Calculated properties

| Formula | Space group | Functional | Cell volume per atom [Å^3/atom] | observed |
|---|---|---|---|---|
| Zr2Ag | I4/mmm, no. 139 | r2SCAN | 21.3 | volume = 21.08 Å³/atom (diffraction) |
| PbGe2I6 | P-31m, no. 162 | r2SCAN+rVV10 | 38.0 | - |
| Hf2Ni | I4/mcm, no. 140 | LDA | 16.7 | volume = 17.95 Å³/atom (diffraction) |
| TaWN2 | P-6m2, no. 187 | r2SCAN | 10.5 | - |
| LiSc2Te3 | Immm, no. 71 | r2SCAN | 25.6 | - |
| Fe2Pt3Al | P4/mmm | r2SCAN | 14.0 | - |
| AlVO3 | R-3, no. 148 | r2SCAN+U+rVV10 | 9.3 | - |
| Rh2InGa | P4/mmm, no. 123 | r2SCAN | 15.0 | - |
| K2TeSe3 | P21/c | r2SCAN+rVV10 | 34.5 | - |
| AuSi15C16 | Cm, no. 8 | r2SCAN | 10.6 | - |
| K7Ca8Bi8CdCl48 | P-3, no. 147 | r2SCAN | 32.1 | - |
| GaTe | I4/mcm, no. 140 | r2SCAN+rVV10 | 27.7 | GaTe (C2/m): volume = 29.94 Å³/atom (diffraction) |
| Mg2PtSn | F-43m, no. 216 | r2SCAN | 18.2 | - |
| Sc2SBr2 | R-3m, no. 166 | optB86b-vdW | 22.5 | - |
| BaWTeO5F2 | P21/c | r2SCAN | 15.3 | volume = 15.17 Å³/atom (293 K, diffraction) |
| Ho2CuS | Cmcm, no. 63 | r2SCAN | 20.9 | - |
| TaNb3In2C2 | P3m1 | r2SCAN+rVV10 | 15.6 | - |
| InAsS3 | Cmc2_1, no. 36 | r2SCAN+rVV10 | 21.8 | - |
| ScGeO | P4/nmm, no. 129 | r2SCAN+rVV10 | 15.5 | - |
| LaNi4Bi12 | Im-3 | r2SCAN+rVV10 | 26.2 | - |
| orthorhombic GeSe | - | r2SCAN+D4 | 23.9 | volume = 22.57 Å³/atom (diffraction) |
| CdZn2Se3 | Cc | r2SCAN | 24.6 | - |
| chalcopyrite AgAlSe2 | I-42d, no. 122 | r2SCAN | 24.6 | volume = 23.83 Å³/atom (diffraction) |
| CsErZnSe3 | Cmcm, no. 63 | r2SCAN | 30.0 | volume = 29.45 Å³/atom (153 K, diffraction) |
| HfZr2Ni4Sb4 | P-42m, no. 111 | r2SCAN | 20.1 | - |
| LiSc2Rh3 | P4/mmm, no. 123 | r2SCAN | 15.1 | - |
| Sc2(CN2)3 | R-3c, no. 167 | HSE06 | 13.6 | - |
| NiRhGa | P-3m1, no. 164 | r2SCAN | 12.7 | - |
| BaB2Se6 | Cmce, no. 64 | r2SCAN | 25.7 | volume = 24.85 Å³/atom (diffraction) |
| Ge7F16 | Cc, no. 9 | r2SCAN | 15.1 | - |
| Y3Pt2In3 | P-62m, no. 189 | r2SCAN | 23.3 | - |
| Zn17VW18N36 | P-3m1 | r2SCAN | 9.8 | - |